DFT results

LAK predicts that monoclinic CoFeLa2O6 (C2/m) (remark: doubtful: it includes the strain energy of another functional's geometry) has an energy relative to the P-1 ordering of 55.99 meV atom⁻¹.
PET-OMAD-S (machine-learned potential) gives hexagonal NbP (niobium phosphide) (P-6m2) (remark: without LO-TO splitting) an ω_max(Γ) of 364 cm^-1. As measured, NbP (non-centrosymmetric body-centred tetragonal (NbAs type), I41md) has a highest zone-centre phonon of 389.2 cm⁻¹ (single crystal, 300 K, polarized micro-Raman).
PET-OMat-S (machine-learned potential) predicts that monoclinic ordered AlP0.5As0.25Sb0.25 (Cm) has an atomic volume of 24 Å³ per atom.
PBE predicts that tetragonal CoPr2BaS5 (I4/mcm) has a cell parameter a of 7.915 Å and a lattice constant c of 13.51 Å. Experiment gives it a = 7.847, c = 13.579 Å (diffraction).